PBE predicts that Ta2O5 (Pmm2) (-0.5% uniaxial deformation along [100]) has a hole mass (harmonic mean over directions) of 1.901 m_e, an energy relative to the unstrained cell of 0.612 meV/atom and a uniaxial stress, positive in tension of -2.658 GPa.

RPBE gives Y2TaNbO8 (C2) a computed band gap of 3.7 eV.

PET-OMat-S (machine-learned potential) predicts that Ga2AlAs2Sb (Cm) has a volume of 26 Å³/atom.

PBE predicts that FePt2Ni9 (Cmmm) (+4.5% biaxial strain parallel to (001)) has a volume of 12 Å³/atom.

PBEsol predicts that Ge2CO6 (C2) has a hole mass (harmonic mean over directions) of 3.528 m_e.

r2SCAN gives VNbN2 (P321) (lattice fixed to that of TaNbN2) a density of states within about 0.4 eV of the Fermi level of 0.272 states/eV per atom.

SevenNet-l3i5 (machine-learned potential) predicts that TiSiC2 (P6_3mc) has a shear modulus (Hill average) of 56.19 GPa, a Young's modulus (Hill average) of 151.4 GPa, an elastic constant C11 of 260.8 GPa, an elastic constant C12 of 108.4 GPa, an elastic constant C13 of 127.7 GPa and an elastic constant C33 of 239.7 GPa.

LDA gives CrMoC2 (R-3m) (+2% biaxial strain parallel to (0001)) a net moment of 0.4 μB/atom.

Measurements on CrSBr (Pmmn) find a saturation moment per atom of 0.9167 μB (orthorhombic layered van der Waals, single crystal, in a saturating field, magnetization). HSE06 predicts that CrSBr (Pmmn) has a net moment of 1.0 μB/atom.

LDA gives cementite-type Co3C (-1.2% uniaxial deformation along [100]) a density of states within about 0.4 eV of the Fermi level of 1.052 states/eV per atom, a spin polarisation near the Fermi level of -53.57 % and a largest spin moment on one atom of 1.082 μB.

SevenNet-l3i5 (machine-learned potential) gives NbVW2 (P2/m) an energy of formation of 0.0 eV/atom.

PBE predicts that Nb2Ni3Ga (P6_3/mmc) has a largest spin moment on one atom of 0.000 μB.

PBE predicts that Sm6Co6As17 (I-43m) has an energy of formation of -0.6 eV/atom.

r2SCAN predicts that tetragonal perovskite SrZrO3 (remark: doubtful: it includes the strain energy of another functional's geometry) has an energy relative to the Pm-3m structure of -40.80 meV/atom.

PBEsol gives Co3NiSi2 (Amm2) (lattice fixed to that of Co3NiAl2) a net moment of 0.4 μB/atom.

PBEsol predicts that Nb3Al3C5 (P6_3/mmc) (lattice fixed to that of Hf3Al3C5) has a computed band gap of 0.0 eV.

PBE gives PdNiGe2 (P2_1/m) (+3% biaxial strain parallel to (010)) a volume of 15 Å³/atom.

PBE predicts that Ta2NbVO10 (Pm) (-0.75% uniaxial deformation along [001]) has a longest distance from Ta to its first shell of neighbours of 2.238 Å and a mean transverse strain of 0.274 %.

r2SCAN predicts that Ta7WCN5 (Amm2) has a density of states within about 0.4 eV of the Fermi level of 0.344 states/eV per atom.

PBEsol gives Ta2S5 (Pbam) a mean electron mass of 0.41 m_e.

r2SCAN predicts that La4LuSc3O12 (P-1) (+2% uniaxial deformation along [001]) has a longest distance from La to its first shell of neighbours of 3.051 Å and a mean transverse strain of -0.546 %.

In the lab, HfO2 (P21/c) shows a formation enthalpy of -1113 kJ/mol (monoclinic, 298 K). revPBE predicts that baddeleyite-type HfO2 (remark: doubtful: it includes the strain energy of another functional's geometry) has an energy of formation of -3.3 eV/atom.

HSE06@PBE gives CdMgZn2Te4 (Pmm2) (+3% uniaxial deformation along [010]) a computed band gap of 1.8 eV.

PBEsol predicts that TiTaC2 (P4/mmm) (under uniaxial strain of +2% in the [100] direction, other dimensions fixed) has a mean distance to the nearest neighbour of 2.186 Å, a shortest distance from Ta to its first shell of neighbours of 2.186 Å and a longest distance from Ta to its first shell of neighbours of 2.212 Å.

PBE gives CoCuTe4 (P2_1/c) a volume of 23 Å³/atom.

LDA predicts that PbSb4Te7 (P-3m1) has an energy of formation of -0.2 eV/atom.

PBEsol predicts that LuF3 (P-3c1) (+2.4% uniaxial strain along [0001]) has a hole mass (harmonic mean over directions) of 2.916 m_e and a uniaxial stress, positive in tension of 4.838 GPa.

PET-MAD-S 1.6 (machine-learned potential) predicts that w-AlN (-1% uniaxial deformation along [0001]) has an energy relative to the unstrained cell of 1.025 meV/atom and a uniaxial stress, positive in tension of -3.127 GPa.

PBE predicts that Co2MoSi3 (Pmc2_1) has a volume of 13 Å³/atom.

r2SCAN gives VIrSi2 (Pmc21) (-1% biaxial strain in the (001) plane) a longest distance from Si to its first shell of neighbours of 2.646 Å and a strain normal to the (001) plane of 1.265 %.

PBEsol gives NiZn (R-3m) (started as CuPt type) a density of states within about 0.2 eV of the Fermi level of 0.769 states/eV per atom and a mean Fermi velocity of 4.151 10⁵ m/s.

PBE gives LuNiIn2Al2 (Cmcm) a lattice constant a of 4.271 Å, a lattice constant b of 15.93 Å and a lattice constant c of 6.907 Å.